{"formula": "Cs2Zn2STe2(010) slab", "sg": "C2/m, #12", "case": "11.0 Å film", "xc": "r2SCAN+D4", "electron affinity [eV]": 2.13}
{"formula": "Sc6GeSe2S3", "sg": "C2/m, #12", "xc": "r2SCAN", "shortest distance between two atoms [Å]": 2.595}
{"formula": "BaInP", "sg": "P4/nmm", "xc": "PBEsol", "elastic constant C33 [GPa]": 90.76, "elastic constant C44 [GPa]": 10.06, "Poisson's ratio (Hill average)": 0.274, "longitudinal speed of sound in a polycrystal [km/s]": 3.455, "transverse speed of sound in a polycrystal [km/s]": 1.927, "elastic Debye temperature [K]": 201.9}
{"formula": "Mo2S3Te", "sg": "P-3m1, #164", "case": "neutral Te monovacancy (V_Te), 36-atom cell", "xc": "r2SCAN+D3(BJ)", "mean outward shift of the defect site's first shell of neighbours [Å]": -0.058, "largest shift of a host atom [Å]": 0.063}
{"formula": "V3Si4Ge2", "sg": "C2, #5", "xc": "r2SCAN", "formation energy [eV per atom]": -0.32}
{"formula": "Ga8S8TeSe3", "sg": "Pmm2, #25", "xc": "evGW0@r2SCAN", "calculated band gap [eV]": 3.91}
{"formula": "Co2AlSi2", "sg": "P-3m1, #164", "case": "Pt-for-Al substitution (Pt_Al), 1 in 6", "xc": "PET-OMAD-S (machine-learned potential)", "substitution energy [eV]": 1.34}
{"formula": "La8IrPt5", "sg": "I-4, #82", "case": "neutral La monovacancy (V_La) (next to 3 Pt), 28-atom cell, from the pure elements", "xc": "PBEsol", "formation energy [eV]": 2.09}
{"formula": "Sc4Pt2AuAg", "sg": "R-3m, #166", "xc": "HSE06", "density of states within about 0.4 eV of the Fermi level [states/eV per atom]": 0.499}
{"formula": "Ge5S2SeTe2", "sg": "Cm", "case": "(010) surface, 5.9 Å film", "xc": "PBEsol", "mean distance to the nearest neighbour [Å]": 2.476, "distance between the film's outermost nuclei [Å]": 4.120, "shortest distance between two atoms [Å]": 2.206}
{"formula": "CoPTe(010) slab", "sg": "P2_1/c, #14", "case": "8.7 Å film", "xc": "r2SCAN+rVV10", "work function [eV]": 4.93}
{"formula": "Pd8Ag", "case": "(100)-oriented slab, about 8 Å thick ({110} on the underlying cubic axes), with Au for the outermost Pd", "xc": "r2SCAN", "work function [eV]": 5.12}
{"formula": "MnFe3Si4", "sg": "R3, #146", "xc": "WC", "density of states within about 0.4 eV of the Fermi level [states/eV per atom]": 0.848, "spin polarisation near the Fermi level [%]": -8.81, "largest spin moment on one atom [μB]": 0.496}
{"formula": "Cs2PtP2", "sg": "C2/c, #15", "case": "C-for-P substitution (C_P), 1 in 12", "xc": "SOGGA11", "remark": "doubtful: it includes the strain energy of another functional's geometry", "substitution energy [eV]": 3.39}
{"formula": "WSSe", "sg": "Pm, #6", "case": "free-standing 2D crystal, 1 layer", "xc": "LDA", "electron effective mass [electron masses]": 0.36}
{"formula": "Rb2PdPtO4(010) slab", "sg": "Amm2, #38", "case": "9.7 Å film", "xc": "HSE06", "remark": "doubtful: it includes the strain energy of another functional's geometry", "surface energy [J/m²]": 0.17}
{"formula": "HfZrNb2Sn2", "sg": "I4mm, #107", "case": "Ga-for-Sn substitution (Ga_Sn) (next to 4 Hf, 4 Nb and 1 Zr), 1 in 10", "xc": "r2SCAN+rVV10+SOC", "density of states within about 0.4 eV of the Fermi level [states/eV per atom]": 0.592}
{"formula": "HfRhPtZn", "sg": "I-4m2, #119", "case": "Au-for-Pt substitution (Au_Pt), 1 in 8", "xc": "rMS-RPBEl", "density of states within about 0.4 eV of the Fermi level [states/eV per atom]": 0.309}
{"formula": "WTiC2", "sg": "Pmm2", "case": "neutral Ti-on-W antisite, 32-atom cell, from the pure elements", "xc": "BEEF-vdW", "remark": "doubtful: it includes the strain energy of another functional's geometry", "formation energy [eV]": -0.37}
{"formula": "NiCuTe", "case": "(001)-oriented slab, about 12 Å thick (on the ordered crystal's own axes)", "xc": "PBEsol+DMFT", "largest lasting moment of a d shell in the paramagnet [μB]": 0.097, "largest instantaneous moment of a d shell [μB]": 0.936, "mass enhancement of the quasiparticles": 1.290}
{"formula": "Mo3WCr9", "sg": "R3m", "xc": "r2SCAN", "volume [Å³ per atom]": 12.9}
{"formula": "Al3B3N3Sb2P", "sg": "P31m, #157", "xc": "HSE06", "remark": "doubtful: it includes the strain energy of another functional's geometry", "formation energy [eV per atom]": -0.44}
{"formula": "W", "sg": "Pm-3n, #223", "case": "substitutional Pt (Pt_W) (12-fold site), 1 in 32", "xc": "r2SCAN", "substitution energy [eV]": -0.47}
{"formula": "La2CoAlO6(11-20) slab", "sg": "R-3, #148", "case": "10.7 Å film", "xc": "EV93", "electron affinity [eV]": 3.88}
{"formula": "ilmenite-type SnTiO3", "sg": "R-3, #148", "case": "free-standing 2D crystal, 1 layer", "xc": "rVV10", "calculated band gap [eV]": 2.26, "lab value": "bulk SnTiO3 (R-3): band gap 1.82 eV (powder, diffuse reflectance)"}
{"formula": "MoRh4", "sg": "C2/m, #12", "case": "Mn-for-Mo substitution (Mn_Mo), 1 in 6", "xc": "HSE06", "density of states within about 0.4 eV of the Fermi level [states/eV per atom]": 0.764, "spin polarisation near the Fermi level [%]": 0.68, "net spin moment of the cell [μB]": 4.853, "largest spin moment on one atom [μB]": 4.280}
{"formula": "TiMoSe4", "sg": "Cm, #8", "xc": "HSE06+D3(BJ)", "density of states within about 0.2 eV of the Fermi level [states/eV per atom]": 0.353}
{"formula": "In2Ga2Se3S", "sg": "Fmm2, #42", "xc": "r2SCAN", "volume [Å³ per atom]": 25.5}
{"formula": "V2WFe", "sg": "Fm-3m, #225", "case": "Mn-for-vanadium substitution (Mn_V), 1 in 16", "xc": "r2SCAN", "remark": "doubtful", "density of states within about 0.4 eV of the Fermi level [states/eV per atom]": 0.621, "spin polarisation near the Fermi level [%]": 16.69, "largest spin moment on one atom [μB]": 2.571}
{"formula": "RaWF6(11-20) slab", "sg": "R-3m, #166", "case": "7.6 Å film", "xc": "HSE06", "electron affinity [eV]": 3.24}
{"formula": "CuF3", "case": "Br-for-F substitution (Br_F) in a sheet, 1 in 24", "xc": "PBEsol", "remark": "doubtful: two programs disagree under PBEsol", "substitution energy [eV]": 1.32}
{"formula": "CdInSbTe", "sg": "R3m, #160", "case": "As-for-Sb substitution (As_Sb), 1 in 7", "xc": "PBEsol", "substitution energy [eV]": -0.16}